Calculated properties

Task: estimate the GGA-PBEsol result for zinc-blende AlP (F-43m) (+2% uniaxial strain along [001]).
Answer: atomic volume 21 Å³ per atom

Task: estimate the GGA-PBEsol result for cubic BSb (F-43m, #216).
Answer: atomic volume 18 Å³ per atom

Task: estimate the RPBE result for C15 HfW2.
Answer: atomic volume 19 Å³ per atom
As measured, HfW2 (Fd-3m) has a volume of 18.28 Å³/atom (diffraction).

Task: estimate the GGA-PBE result for InAuPtSn (P3m1).
Answer: atomic volume 22 Å³ per atom

Task: estimate the GGA-PBEsol result for high-pressure rhombohedral KO3Cl.
Answer: atomic volume 16 Å³ per atom
In the lab, KO3Cl (P21/m) shows a volume of 17.05 Å³/atom (diffraction).

Task: estimate the rSCAN result for xenotime YPO4 (I41/amd, #141).
Answer: atomic volume 12 Å³ per atom
In the lab, it shows a volume of 11.90 Å³/atom (diffraction).

Task: estimate the GGA-PBE result for tetragonal ZrO2 (P42/nmc, #137) (+3% uniaxial strain along [110]).
Answer: atomic volume 12 Å³ per atom
Measurements on unstrained ZrO2 (P42/nmc) find a volume of 11.16 Å³/atom (diffraction).

Task: estimate the GGA-PBEsol result for bcc W (-1% biaxial strain in the (001) plane).
Answer: atomic volume 15 Å³ per atom
In the lab, unstrained W (Im-3m) shows a volume of 15.85 Å³/atom (298 K, diffraction).

Q: What does DFT-LDA give for rock salt NaBr (Fm-3m, #225) (-1% biaxial strain in the (110) plane)?
A: The atomic volume is 24 Å³ per atom.
Experiment gives unstrained NaBr (Fm-3m) a volume of 26.65 Å³/atom (305 K, diffraction).

Task: estimate the GGA-PBEsol result for cubic CeO2 (at 10 GPa).
Answer: atomic volume 13 Å³ per atom
Measurements on CeO2 (Fm-3m) at ambient pressure find a volume of 13.18 Å³/atom (298 K, diffraction).

Task: estimate the GGA-PBEsol result for zinc-blende GaAs (F-43m) (-2.4% uniaxial strain along [110]).
Answer: atomic volume 22 Å³ per atom
In the lab, unstrained GaAs (F-43m) shows a volume of 22.59 Å³/atom (diffraction).

Task: estimate the AM05 result for tetragonal PdMg (P4/mmm, #123) (remark: doubtful: it relaxed to a cell whose proportions differ from the given one's by over 8%).
Answer: atomic volume 16 Å³ per atom
Experimentally, PdMg (Pm-3m) has a volume of 15.19 Å³/atom (diffraction).

Q: What does PET-OMAD-S (machine-learned potential) give for hexagonal close-packed Zn?
A: The atomic volume is 14 Å³ per atom.
When it is measured, the volume is 15.21 Å³/atom (diffraction).

Q: What does r²SCAN give for hexagonal RhAl (P63/mmc, #194)?
A: The atomic volume is 14 Å³ per atom.

Q: What does optB86b-vdW give for CsCl-type IrAl (-1% biaxial strain in the (001) plane)?
A: The atomic volume is 14 Å³ per atom.

Task: estimate the MEAM (force field) result for α-Zr (P63/mmc, #194) (-1.2% uniaxial strain along [11-20]).
Answer: atomic volume 23 Å³ per atom
Experimentally, unstrained Zr (P63/mmc) has a volume of 23.28 Å³/atom (diffraction).

Q: What does PET-OMat-S (machine-learned potential) give for MgZnSSe (Pmm2) (+2.4% biaxial strain in the (010) plane)?
A: The atomic volume is 24 Å³ per atom.

Q: What does PET-MAD-S 1.6 (machine-learned potential) give for rhombohedral ordered Ga0.5Sc0.25In0.25N (R-3m, #166)?
A: The atomic volume is 11 Å³ per atom.

Task: estimate the PET-OMat-S (machine-learned potential) result for GaAl2AsN4 (I-42m).
Answer: atomic volume 12 Å³ per atom

Task: estimate the PET-OMAD-S (machine-learned potential) result for alpha′-Ag3In (Pm-3m) (at 2.5 GPa).
Answer: atomic volume 17 Å³ per atom
Experiment gives Ag3In (Pm-3m) at ambient pressure a volume of 17.79 Å³/atom (diffraction).

Q: What does DFT-LDA give for β-PbF2 (at 10 GPa)?
A: The atomic volume is 15 Å³ per atom.
In the lab, PbF2 (Fm-3m) at ambient pressure shows a volume of 17.38 Å³/atom (diffraction).

Task: estimate the PET-MAD-S 1.6 (machine-learned potential) result for cubic ScAgSn (F-43m, #216).
Answer: atomic volume 23 Å³ per atom
When ScAgSn (P-62m) is measured, the volume is 20.94 Å³/atom (293 K, diffraction).

Q: What does GGA-PBEsol give for Li3As (P63/mmc)?
A: The atomic volume is 16 Å³ per atom.
In the lab, Li3As (P63/mmc) shows a volume of 16.27 Å³/atom (diffraction).

Q: What does GGA-PBE give for rhombohedral TaNb2B6 (R-3m, #166)?
A: The atomic volume is 9 Å³ per atom.

Task: estimate the GGA-PBEsol result for cubic LuIn3 (Pm-3m, #221).
Answer: atomic volume 23 Å³ per atom
When LuIn3 (Pm-3m) is measured, the volume is 23.59 Å³/atom (diffraction).

Task: estimate the GGA-PBEsol result for P-Ti3AlC.
Answer: atomic volume 14 Å³ per atom

Q: What does r²SCAN give for body-centered cubic V (at 12 GPa)?
A: The atomic volume is 13 Å³ per atom.
When V (Im-3m) at ambient pressure is measured, the volume is 13.85 Å³/atom (diffraction).

Task: estimate the GGA-PBEsol result for PdSiGe (I-4m2).
Answer: atomic volume 17 Å³ per atom

Q: What does PET-OMAD-S (machine-learned potential) give for cubic ZrSc3N4 (Pm-3m, #221)?
A: The atomic volume is 11 Å³ per atom.

Q: What does GGA-PBE give for rock-salt CaS (Fm-3m)?
A: The atomic volume is 23 Å³ per atom.
Experimentally, CaS (Fm-3m) has a volume of 23.03 Å³/atom (diffraction).

Task: estimate the r²SCAN+rVV10 result for cooperite (PtS).
Answer: atomic volume 19 Å³ per atom
Experiment gives it a volume of 18.36 Å³/atom (diffraction).

Task: estimate the r²SCAN result for α-Mg3Sb2 (+2% uniaxial strain along [11-20]).
Answer: atomic volume 26 Å³ per atom
Experimentally, unstrained Mg3Sb2 (P-3m1) has a volume of 26.18 Å³/atom (diffraction).